compound  symmetry  system  method  result  experimental value
NiO  Fm-3m  spins alternating (001) planes  LDA  computed VBM–CBM gap 0.00 eV  NiO (rocksalt (cubic), Fm-3m): band gap = 4.3 eV
Ti2Cu3Ga  Cmmm  -  BEEF-vdW  volume 14.5 Å3/atom  -
Au3Cu  P21/m  -  r²SCAN  crystallographic density Dx 16.82 g/cm^3; mean nearest-neighbour (NN) spacing 2.792 Å; a-axis length 4.940 Å; b-axis lattice constant 5.598 Å; c-axis lattice parameter 9.483 Å; angle β between the conventional lattice vectors a and c 99.75 degrees  -
AgCu2S2O10  C2/m  -2% [010] uniaxial strain  r²SCAN  longest center-to-vertex distance in the S coordination polyhedron 1.496 Å; strain averaged over the two transverse directions 0.440 %  -
K2H4CoSe2O10  P-1  with the lattice vectors of K2H4CoS2O10  PBEsol  mean nearest-neighbour (NN) spacing 1.577 Å; mean distance between the selenium site and the 4 closest atoms 1.669 Å  -
Fe6PtPd  Fm-3m  +1.5% uniaxial strain along [001], other dimensions held  PBEsol  strain energy 1.821 meV per atom; uniaxial stress (+ tensile, − compressive) 3.433 GPa  -
rhombohedral BiFeO3  R3c  -  PBEsol  orientationally averaged effective hole mass (harmonic average) 2.933 m₀; maximum local spin moment 3.521 Bohr magnetons  ordered moment = 3.8 μB (for Fe, approximate)
Ag4Zn2SnSiO8  P1  -1.6% (100) biaxial strain  HSE06  longest center-to-vertex distance in the Sn coordination polyhedron 1.951 Å; strain perpendicular to the (100) plane 1.885 %  -
CoCrF6  R-3  -  PBEsol  formation enthalpy -2.22 eV atom⁻¹  -
NaMg2InSe4  Ama2  -  PET-MAD-S 1.6+D3(BJ) (machine-learned potential)  Voigt–Reuss–Hill shear modulus 12.27 GPa; isotropic Young's modulus in the Voigt–Reuss–Hill (VRH) scheme 33.44 GPa; highest phonon frequency at q = 0 for the cell used in the calculation 324.7 1/cm; total-energy difference E − E(ordered I-42m) 17.87 meV per atom; ν_VRH 0.363; polycrystalline longitudinal elastic wave velocity vl 3.892 km s⁻¹  -
Li2CuAsS4  I-42m  -  MACE-MPA-0 (machine-learned potential)  Voigt–Reuss–Hill shear modulus 17.63 GPa; isotropic Young's modulus in the Voigt–Reuss–Hill (VRH) scheme 45.92 GPa; elastic constant C11 54.09 GPa; elastic constant C12 35.09 GPa; elastic constant C13 29.65 GPa; elastic constant C33 52.63 GPa  -
Cd4SeTeS2  Amm2  +1.6% biaxial strain in the (100) plane, other dimensions held  LDA  strain energy 5.350 meV per atom; average of the two in-plane principal stresses (tension taken as positive) 1.880 GPa  -
NiRu7  Fm-3m  -  WC  density of electronic states g(E) within roughly 0.2 eV on either side of the Fermi level 0.934 states/eV per atom  -
C12H4I4O2S4  P-1  at 8 GPa  r2SCAN+rVV10  longest center-to-vertex distance in the H coordination polyhedron 1.075 Å; dilatation ΔV/V -20.94 %  -
GeSnC  I4_1md  -  HSE12  density of electronic states g(E) within roughly 0.2 eV on either side of the Fermi level 0.177 states/eV per atom  -
C7H3BrN4  P2_1  at a pressure of 1.5 GPa  HSE06+D3(BJ)  electron band mass 2.79 m₀  -
NbWGe2Si2  C2/m  -1.6% (001) biaxial strain  PBEsol  volume 14.3 Å3/atom  -
BeCdZn2TeSe3  Pm  -  HSE06  volume 24.3 Å3/atom  -
Nb2WRe5  Imm2  -  MACE-MPA-0 (machine-learned potential)  Voigt–Reuss–Hill shear modulus 117.0 GPa; isotropic Young's modulus in the Voigt–Reuss–Hill (VRH) scheme 314.6 GPa; ν_VRH 0.344; polycrystalline longitudinal elastic wave velocity vl 5.368 km s⁻¹; S-wave velocity of the polycrystalline material 2.615 km s⁻¹; Debye temperature (elastic) 348.7 K  -
TiRh4Al5  P4/mmm  -0.75% biaxial strain in the (001) plane  MS-B86bl  density of electronic states g(E) within roughly 0.2 eV on either side of the Fermi level 0.326 states/eV per atom; strain energy 1.386 meV per atom; average of the two in-plane principal stresses (tension taken as positive) -1.947 GPa  -
Mg2CdZnTe4  I-42m  +2% biaxial strain in (001), no Poisson relaxation  HSE06  computed minimum direct band gap 2.250 eV; strain energy 6.502 meV per atom; average of the two in-plane principal stresses (tension taken as positive) 1.605 GPa  -
C9H3Cl2NO2S  C2/c  at 3 GPa  HSE06+D3  computed minimum direct band gap 3.673 eV  -
Sr2CaGa2P4  P1  -  PET-MAD-S 1.6 (machine-learned potential)  volume 24.0 Å3/atom  -
C18H14N2S4  P2_1/c  -1% (100) biaxial strain  DD-r2SCANH  computed minimum direct band gap 4.032 eV  -